DFT results

- Hf1 Pt1 Si1 [F-43m, #216]: PET-OMAD-S (machine-learned potential) ΔEf -1.04 eV atom⁻¹
- Na2HgO2 [I4/mmm]: PBEsol ΔEf -1.11 eV atom⁻¹
- Os1 Ru2 Ti3 [P-3m1, #164]: TPSS ΔEf -0.76 eV atom⁻¹
- Al2 Re1 [P63/mmc, #194]: PET-OMat-S (machine-learned potential) ΔEf 0.18 eV atom⁻¹
- Co2 Ir1 Nb1 [P4/mmm, #123]: PBEsol ΔEf -0.36 eV atom⁻¹
- Nowotny–Juza LiZnN: PET-OMat-S (machine-learned potential) ΔEf -0.32 eV atom⁻¹ [experimental value: formation enthalpy = -137 kJ/mol (powder, high-temperature oxide melt drop solution calorimetry)]
- C1 Hf2 Ru1 [P63/mmc, #194]: AM05 (remark: doubtful: it includes the strain energy of another functional's geometry) ΔEf -0.56 eV atom⁻¹
- Li1 Lu1 O2 [I41/amd, #141]: MACE-MPA-0 (machine-learned potential) ΔEf -3.18 eV atom⁻¹
- Ag1 Mg1 Pd1 Sn1 [F-43m, #216]: PBEsol ΔEf -0.42 eV atom⁻¹
- Cl1 F3 Rb4 [Pm-3m, #221]: PBE ΔEf -2.41 eV atom⁻¹
- C1 Hf1 W1 [P3m1, #156]: r2SCAN ΔEf -0.49 eV atom⁻¹
- BaMg2Sb2 [P-3m1]: PET-MAD-S 1.6 (machine-learned potential) ΔEf -0.98 eV atom⁻¹
- Si4Ge3C [P-43m]: r2SCAN ΔEf 0.21 eV atom⁻¹
- ZrSnO4 [I41/amd]: PBEsol ΔEf -2.41 eV atom⁻¹
- KCdBi [P4/nmm]: PBEsol ΔEf -0.32 eV atom⁻¹
- Bi2 Ga2 In1 P1 [I-4m2, #119]: LDA ΔEf -0.01 eV atom⁻¹
- Ir3 Pd1 [Pm-3m, #221]: PET-OMAD-S (machine-learned potential) ΔEf 0.16 eV atom⁻¹
- Ga3 P4 Sb1 [I-42m, #121]: PBEsol ΔEf -0.08 eV atom⁻¹
- Hg1 S1 Se2 Zn2 [I-4m2, #119]: PET-OMat-S (machine-learned potential) ΔEf -0.54 eV atom⁻¹
- C1 N1 Nb1 Zr1 [P3m1, #156]: PBE ΔEf -1.07 eV atom⁻¹
- Al2 Ge2 La1 [P-3m1, #164]: PBEsol ΔEf -0.50 eV atom⁻¹
- Li1 Na2 S6 Y3 [C2/m, #12]: LDA ΔEf -2.00 eV atom⁻¹
- CaScSiH [P-6m2]: PBEsol ΔEf -0.48 eV atom⁻¹
- Ca1 Zn5 [P6/mmm, #191]: PBE ΔEf -0.25 eV atom⁻¹ [experimental value: formation enthalpy = -33 kcal/mol, or -0.239 eV/atom (hexagonal, 298 K)]
- Hf2ZrTiN4 [I4/mmm]: PET-OMat-S (machine-learned potential) ΔEf -1.78 eV atom⁻¹
- N2 Ta1 Ti2 W1 [P4mm, #99]: r2SCAN ΔEf -0.62 eV atom⁻¹
- Mo1 N2 Nb1 [Pmm2, #25]: PBEsol ΔEf -0.93 eV atom⁻¹
- HfZrAlN3 [I4mm]: PBEsol ΔEf -1.56 eV atom⁻¹
- CsCl-type TiRu: PET-OMat-S (machine-learned potential) ΔEf -0.75 eV atom⁻¹ [experimental value: formation enthalpy = -154 kJ/mol (by calorimetry)]
- CsCl-type ScRu: r2SCAN ΔEf -0.58 eV atom⁻¹ [experimental value: formation enthalpy = -89 kJ/mol (powder, direct synthesis calorimetry)]
- Na4BrF3 [Pm-3m]: PBEsol ΔEf -2.25 eV atom⁻¹
- P2 Sr2 Zn1 [I4/mmm, #139]: PBEsol ΔEf -0.84 eV atom⁻¹